First-principles data

Q: What does r²SCAN give for Al8 Pd1 Ti2 (space group P4/mmm, tetragonal)?
A: The avg. Im ε_inter for λ from 800 to 2500 nm is 34.

Task: estimate the r²SCAN result for Co3 La1 Sn2 (space group P6_3/mmc, hexagonal).
Answer: abs. cross section per particle volume (small sphere in water, 400–700 nm) 20 μm²/μm³ and abs. cross section per particle volume (small sphere in water, 700–1350 nm) 5.6 μm²/μm³

Q: What does r²SCAN give for Cr1 Si2 W1 (space group P4mm, tetragonal)?
A: The W-5d N(EF) per eV per W atom is 0.33, the Cr-3d N(EF) per eV per Cr atom is 0.56 and the Si-3p N(EF) per eV per Si atom is 0.068.

Q: What does r²SCAN+rVV10 give for As1 Ba1 Ga1 (space group C2/m, monoclinic)?
A: The abs. cross section per particle volume (small sphere in water, 400–700 nm) is 10 μm²/μm³ and the abs. cross section per particle volume (small sphere in water, 700–1350 nm) is 4.1 μm²/μm³.

Q: What does r²SCAN give for Ti2RhZn (space group P4/mmm)?
A: The average Ti Bader charge is 1.31 e, the average Rh Bader charge is -1.63 e and the average Zn Bader charge is -0.99 e.

Task: estimate the r²SCAN+rVV10 result for Rb2CuHCl6 (space group I4/mmm).
Answer: principal EFG component Vzz at the Rb site 0.30 ×10²¹ V/m², EFG asymmetry parameter η at the Rb site 0.00, Rb quadrupolar coupling constant CQ (absolute value) 0.977 MHz, highest zero-field quadrupole resonance frequency of the Rb nuclei 0.488 MHz, principal EFG component Vzz at the Cu site -13.9 ×10²¹ V/m² and EFG asymmetry parameter η at the Cu site 0.00

Task: estimate the HSE result for monoclinic fergusonite-type HoNbO4 (remark: 4f levels left out).
Answer: calculated min. direct gap 5.39 eV
In experiments on it, the band gap is 4.9 eV (monoclinic fergusonite, powder, 300 K, diffuse reflectance).

Q: What does r²SCAN+rVV10 give for Cs3Mg2Br7 (space group I4/mmm)?
A: The mean Cs Bader volume is 37.7 Å3, the mean Mg Bader volume is 6.0 Å3 and the mean Br Bader volume is 38.5 Å3.

Task: estimate the HSE result for C12H16N6O2 (space group C2/c).
Answer: calculated min. direct gap 3.94 eV and calculated energy gap including spin-orbit interaction 3.92 eV

Task: estimate the r²SCAN result for Al1 Sr4 Zn1 (space group P4/mmm, tetragonal).
Answer: Al quadrupolar coupling constant CQ (absolute value) 4.29 MHz and highest zero-field quadrupole resonance frequency of the Al nuclei 1.29 MHz

Q: What does r²SCAN give for Au2 Pd3 Zn2 (space group C2/m, monoclinic)?
A: The ρλ product along the least favorable axis is 11.8 ×10⁻¹⁶ Ω m².

Task: estimate the r²SCAN result for F12 K1 Rb4 Zn3 (space group Im-3m, cubic).
Answer: calculated Eg 0.0 eV